When a sheet of PbBi₂Te₄ is calculated with HSE06, the computed smallest direct gap is 1.670 eV.

When HfZrS₂Se₂ in P3m1, trigonal ((1,1) superlattice) is calculated with rev-vdW-DF2, the shear modulus (Hill average) is 26.67 GPa, the Young's modulus (Hill average) is 65.17 GPa, the elastic constant C11 is 133.3 GPa, the elastic constant C12 is 26.92 GPa, the elastic constant C13 is 10.77 GPa and the elastic constant C33 is 43.19 GPa.

When a sheet of WO2 (two layers, turned 180°, O over O) is calculated with LDA, the ionization potential is 6.6 eV.

We ran PET-OMat-S+D3(BJ) (machine-learned potential) on a sheet of BiSbSe₃ (bilayer, parallel stacking, Se above subsurface Se) and found that its binding energy of the two layers is 0.365 J/m².

When AuCuPd in P2/m, monoclinic ((1,1) superlattice) is calculated with LDA, the density of states within about 0.4 eV of the Fermi level is 0.432 states/eV per atom.

We ran HSE06@PBE on Y2AlGaN4 in P3m1 (2 + 2 superlattice) and found that its computed band gap is 2.2 eV.

We ran MACE-MPA-0 (machine-learned potential) on chalcopyrite AgInTe₂ and found that its volume is 35 Å³ per atom. Experiment gives AgInTe2 (I-42d) a volume of 33.02 Å³/atom (diffraction).

When TaTiNb₂Re₄ in P2₁/m, monoclinic ((2,2) superlattice) is calculated with PBEsol, the volume is 16 Å³ per atom.